Q: What does revTPSS give for Cs2CuAsBr6 [P4/mmm]?
A: The calculated E_gap is 0.00 eV.

Task: estimate the DFT (PBEsol) result for NbMoN2 [P-6m2] (at 20 GPa).
Answer: calculated E_gap 0.00 eV

Q: What does hybrid DFT (HSE06) give for Ba2ZrSnO6 [P4/mmm]?
A: The calculated E_gap is 5.09 eV.
In the lab, BaZr0.5Sn0.5O3 (alloy, Pm-3m) shows a band gap of 4.2 eV (UV-vis diffuse reflectance at room temperature).

Task: estimate the HSE06@PBE result for Ge4OS3 [Pm] (-0.8% uniaxial strain along [010]).
Answer: calculated E_gap 1.44 eV

Task: estimate the DFT (r2SCAN) result for NbMoPt6 [P-6m2] (uniaxially strained by -2% along [0001]).
Answer: calculated E_gap 0.00 eV

Q: What does DFT (r2SCAN) give for ScSn2TaO6 [Amm2]?
A: The calculated E_gap is 2.70 eV.

Task: estimate the rSCAN result for ordered ReSe0.5Te1.5 [P3m1].
Answer: calculated E_gap 0.00 eV

Q: What does DFT (LDA) give for BaPbZrSnO6 [Pmm2]?
A: The calculated E_gap is 3.04 eV.

Q: What does GFN1-xTB (tight binding) give for ZrSi5C6 [P3m1]?
A: The calculated E_gap is 0.75 eV.

Task: estimate the HSE06@PBE result for ordered Mg0.5Zn0.5O [R3m] (biaxially strained by +1.6% in the (0001) plane).
Answer: calculated E_gap 3.41 eV
Experimentally, Mg0.5Zn0.5O (alloy, P63mc) has a band gap of 4.5 eV (film).

Q: What does DFT (PBEsol) give for Ti2TaPd3Ge3 [Amm2] (+3% biaxial strain parallel to (100), zero out-of-plane strain)?
A: The calculated E_gap is 0.00 eV.

Task: estimate the DFT (PBE) result for AlB5N6 [R3] (at 4 gigapascals).
Answer: calculated E_gap 5.28 eV

Task: estimate the DFT (PBEsol) result for ordered Cd0.875Zn0.125Te [P3m1].
Answer: calculated E_gap 0.65 eV

Task: estimate the HSE06@PBE result for Sr2ZrPbO6 [P4/mmm].
Answer: calculated E_gap 3.06 eV

Task: estimate the DFT (LDA) result for ordered Ba0.75Sr0.25O [Pm-3m] (sheared by +2.25% between the [110] and [001] axes).
Answer: calculated E_gap 1.78 eV

Task: estimate the HSE06@PBE result for tetragonal YOCl [P4/nmm].
Answer: calculated E_gap 6.55 eV

Task: estimate the hybrid DFT (HSE06) result for 4H-SiC (uniaxially strained by +1% along [0001]).
Answer: calculated E_gap 3.13 eV
When unstrained SiC (4H, P63mc) is measured, the band gap is 3.2 eV (300 K).

Task: estimate the PW91 result for NiO [P42/mmc].
Answer: calculated E_gap 0.00 eV
In experiments on NiO (rock salt, Fm-3m), the band gap is 4.1 eV (ceramic, diffuse reflectance spectroscopy).

Task: estimate the r²SCANh result for beta-Li3VO4.
Answer: calculated E_gap 5.19 eV
When it is measured, the optical gap is 3.87 eV (single crystal, UV-visible transmission edge).

Q: What does hybrid DFT (HSE06) give for a sheet of Sc2Te3 (+1% uniaxial strain along a shortest lattice vector)?
A: The calculated E_gap is 1.33 eV.

Task: estimate the DFT (LDA) result for Cd3MgZn2O6 [P31m] (-1% uniaxial strain along [11-20]).
Answer: calculated E_gap 0.26 eV

Q: What does HSE06@PBE give for ordered WS0.5Se1.5 [P-3m1]?
A: The calculated E_gap is 1.01 eV.

Q: What does PBEsol+D3(BJ) give for BiSb3SeTe5 [Cm] (-3% biaxial strain parallel to (001), zero out-of-plane strain) (remark: doubtful: the gap is so narrow that the bands may be crossed or inverted)?
A: The calculated E_gap is 0.08 eV.

Q: What does DFT (r2SCAN) give for TiMo2SiC4 [P3m1] (P3m1 order with 10% unlike pairs)?
A: The calculated E_gap is 0.00 eV.